DFT results

## pyrite-type magnesium dioxide, +1.5% uniaxial strain along [001]
HSE results
ρ: 3.285 g/cm³
mean nearest-neighbour distance: 1.667 Å
shortest Mg–neighbor distance in the first coordination shell: 2.079 Å
maximum distance from Mg to its first-shell neighbors: 2.108 Å
⟨ε⊥⟩: -0.335 %
experiment: unstrained MgO2 (Pa-3): density 3.3 g/cm³

## BaAg2SiS3Se in P1, no. 1
PET-OMAD-S (machine-learned potential) results
lowest ω_opt(Γ) (< 0 if imaginary): 44.22 1/cm

## Ti3Pd3GeSi2 in P-62m, no. 189
r²SCAN results
density of states within about 0.2 eV of the Fermi energy: 0.508 states/eV per atom

## SrLa2S2H4 in I4/mmm, no. 139
SevenNet-0 (machine-learned potential) results
remark: without LO-TO splitting
highest Γ-point phonon frequency: 965 1/cm

## TiTaCo2Ge2 in P4mm, no. 99, on the lattice of TiTaV2Ge2
GGA-PBEsol results
net spin moment: 0.1 μB per atom

## Ga3PN2 in Cmc21, no. 36, on the lattice of Ga3AsN2
HSE results
calculated smallest direct gap: 2.608 eV

## Cd4Zn2STe5 in P3m1, no. 156
HSE results
calculated bandgap energy: 1.0 eV

## HfS3 in P21/m
rVV10 results
volume: 21 Å3/atom

## LaCoAl5 in P4/mmm, no. 123
WC results
density of states within about 0.2 eV of the Fermi energy: 0.281 states/eV per atom

## CuAgGa2O4 in P2/m, no. 10
r²SCAN results
ρ: 6.766 g/cm³
mean nearest-neighbour distance: 1.944 Å
length of lattice vector a: 5.166 Å
b-axis lattice constant: 2.980 Å
lattice constant c: 6.208 Å
angle β between the conventional lattice vectors a and c: 105.8 degrees

## CsKPdSi2 in P-6m2, no. 187
r²SCAN results
lowest ω_opt(Γ) (< 0 if imaginary): 26.54 1/cm

## Zr5Co in P4/mmm, no. 123
HSEsol results
lowest ω_opt(Γ) (< 0 if imaginary): 64.46 1/cm

## KNbO3 in R-3
r²SCAN results
remark: without LO-TO splitting
highest Γ-point phonon frequency: 788 1/cm
experiment: KNbO3 (orthorhombic perovskite, Amm2): highest zone-centre phonon 602 cm⁻¹ (ceramic, 300 K, Raman scattering)

## tetragonal iron hemiboride in I4/mcm, no. 140
HSE results
lowest ω_opt(Γ) (< 0 if imaginary): -134.8 1/cm

## Rb2Ca2SbBi in P4mm, no. 99
HSE results
lowest ω_opt(Γ) (< 0 if imaginary): 42.95 1/cm

## titanium monoarsenide in P-6m2, no. 187, -1% biaxial strain in the (0001) plane
LDA+SOC results
calculated bandgap energy: 0.0 eV
experiment: unstrained TiAs (P63/mmc): band gap 0 eV (metallic, no gap)

## Al2BAs3 in I-4m2, no. 119
r²SCAN results
volume: 20 Å3/atom

## In5SnSb3Te in P1, no. 1
r²SCAN results
remark: without LO-TO splitting
highest Γ-point phonon frequency: 189 1/cm

## LaCoNiB2 in I-4m2, no. 119
SevenNet-0 (machine-learned potential) results
C44: 39.10 GPa
Voigt-Reuss-Hill Poisson ratio ν_VRH: 0.342
polycrystalline longitudinal elastic wave velocity vl: 5.386 km s⁻¹
transverse sound velocity vt of the polycrystalline aggregate: 2.643 km s⁻¹
θD^el: 372.8 K

## Ti2Ir in I4/mmm, no. 139
BEEF-vdW results
density of states within about 0.2 eV of the Fermi energy: 0.443 states/eV per atom
⟨vF⟩: 4.322 10⁵ m/s
G_VRH: 98.16 GPa
isotropic Young's modulus in the Voigt–Reuss–Hill (VRH) scheme: 249.0 GPa
C11: 301.1 GPa
C12: 117.4 GPa

## Pb2Sn2CdTe5 in P3m1, no. 156
GGA-PBEsol results
bulk modulus K: 39 GPa

## RuAl2 in I4/mmm, no. 139, +2.25% uniaxial strain along [001]
PET-OMAD-S (machine-learned potential) results
lowest ω_opt(Γ) (< 0 if imaginary): 226.2 1/cm

## V4MoAl in P4/mmm, at 4 GPa
MACE-MPA-0 (machine-learned potential) results
volume: 14 Å3/atom

## LaYCu2S4 in P-3m1, no. 164, +1.5% biaxial strain in the (11-20) plane, other dimensions held
GGA-PBEsol results
lowest ω_opt(Γ) (< 0 if imaginary): 15.02 1/cm
average high-frequency dielectric constant: 5.652
isotropically averaged refractive index n(λ → ∞): 2.377